Computed values

| Crystal | Space group | measured | Method | Remark | Result |
|---|---|---|---|---|---|
| half-Heusler DyNiSb | - | band gap = 0.13 eV (quoted experiment) | HSE06 | 4f levels left out | theoretical bandgap 0.45 eV |
| ferberite (FeWO$_{4}$) | P2/c | volume = 11.66 Å³/atom (diffraction) | rVV10 | - | V/N 11.3 A^3/atom |
| chalcopyrite AgInSe$_{2}$ | I$\bar{4}$2d | formation enthalpy = -241.8 kJ/mol | r2SCAN+rVV10 | - | ΔH$_{f}$ -0.50 eV per atom |
| Pb$_{5}$Ge$_{3}$O$_{11}$ | P3 | - | PBE | - | ΔH$_{f}$ -1.41 eV per atom |